DFT results

formula & space group & experiment & method & average volume per atom [A^3/atom] \\
\hline
Li2TeI6 & #148 & - & PET-MAD-S 1.6+D3(BJ) (machine-learned potential) & 34.4 \\
InAs & #136 & InAs (F-43m): volume 27.79 Å³/atom (diffraction) & HSE & 30.0 \\
ScAu3 & #59 & - & PET-OMat-S (machine-learned potential) & 18.3 \\
CaRuCuSi2 & #119 & - & r2SCAN+SOC & 16.3 \\
WRh4Pt4 & #139 & - & MACE-MPA-0 (machine-learned potential) & 15.0 \\
NiRu3Co4Si3Ge & #6 & - & GGA-PBEsol & 11.5 \\
CsTiSe2 & #15 & - & GGA-PBEsol & 34.0 \\
ordered In0.5Al0.5Sb & #160 & - & GGA-PBEsol & 31.9 \\